| formula | space group | case | functional | remark | result | expt. |
|---|---|---|---|---|---|---|
| KVCl6(110) slab | F-43m | 10.2 Å slab | GGA-PBEsol | - | IP 7.20 eV | - |
| ScHfGe4 | Amm2 | (010) surface, 5.7 Å film | GGA-PBEsol | doubtful: the cells may differ in a second way, such as a distortion that only some of them made, so their differences needn't come from the stated change | E_vac − EF 4.41 eV | - |
| Mg2Zn4SeS4Te | Cm | - | MACE-MPA-0 (machine-learned potential) | - | shear modulus (VRH average) 21.99 GPa; polycrystalline Young's modulus (Hill) 58.02 GPa; largest normal-mode wavenumber at the simulation cell's Brillouin-zone center 336.6 cm-1; excess enthalpy over a mechanical mixture of Cm Mg2Zn4Se5Te and Cm Mg2Zn4S5Te -7.846 meV per atom; VRH Poisson's ratio 0.320; isotropic aggregate VP 4.652 km s⁻¹ | - |
| NbMoN | P4/nmm | - | r²SCAN | - | lattice parameter a 3.091 angstrom; lattice constant c 7.797 angstrom; ρ 9.045 g/cm³; mean NN distance 2.169 angstrom; minimum distance between any two atoms 2.152 angstrom | a = 3.095, c = 7.799 Å |
| Ca4AlSn3 | I4/mcm | (101) surface, 13.3 Å film | LDA | - | E_vac − EF 3.36 eV | - |
| UCrO4(001) slab | P21/c | 5.3 Å slab | HSE06 | - | maximum spin magnetic moment on a single atom 2.337 Bohr magnetons | - |
| IrAgCu2Al4 | P3m1 | neutral Al_Ir defect, 32-atom supercell | HSE06 | - | density of states within about 0.4 eV of the Fermi energy 0.216 states/eV per atom | - |
| Fe5Co3Pt8 | Pm | - | optB88-vdW | - | density of states within about 0.4 eV of the Fermi energy 0.888 states/eV per atom; spin polarization near the Fermi level -51.02 %; maximum spin magnetic moment on a single atom 3.055 Bohr magnetons | - |
| GaAl3N4 | P-4m2 | Cd_Al defect (site 2 of 2), site fraction 1/24 | HSE06 | - | computed largest eigenvalue gap in the neighborhood of the Fermi level 3.665 eV; computed HOMO-LUMO gap 0.225 eV; net spin magnetisation per cell 1 Bohr magnetons; maximum spin magnetic moment on a single atom 0.175 Bohr magnetons | Al0.75Ga0.25N (alloy, wurtzite, P63mc): band gap = 5.25 eV (film, 300 K, deep-UV photoluminescence) |
| LaSc3Lu4S12 | Pm | - | PET-OMAD-S (machine-learned potential) | - | B0 63 GPa | - |
| LaPtI | P-3m1 | - | rVV10 | - | hole effective mass (harmonic mean over directions) 0.537 m0; shear modulus (VRH average) 11.38 GPa; polycrystalline Young's modulus (Hill) 30.60 GPa; elastic modulus C11 56.45 GPa; elastic modulus C12 29.42 GPa | - |
| CsCl-type ZrCo | - | - | GGA-PBEsol | not the ground state | ΔHf -0.27 eV/atom | formation enthalpy = -71.6 kJ/mol (298 K, direct synthesis calorimetry) |
| YbHg2 | P6/mmm | La_Yb defect, site fraction 1/12 | r²SCAN | - | energy of substitution -0.16 eV | - |
| TaNbInC(11-20) slab | P-6m2 | 4.7 Å slab | HISS | - | density of states within about 0.2 eV of the Fermi energy 0.373 states/eV per atom | - |
| SrWO4 | I41/amd | - | HSE06 | - | computed energy gap 6.16 eV | - |
| HfSn2Se6 | P-31m | sheet, 2 layers | r²SCAN+D3(BJ) | - | IP 6.41 eV | - |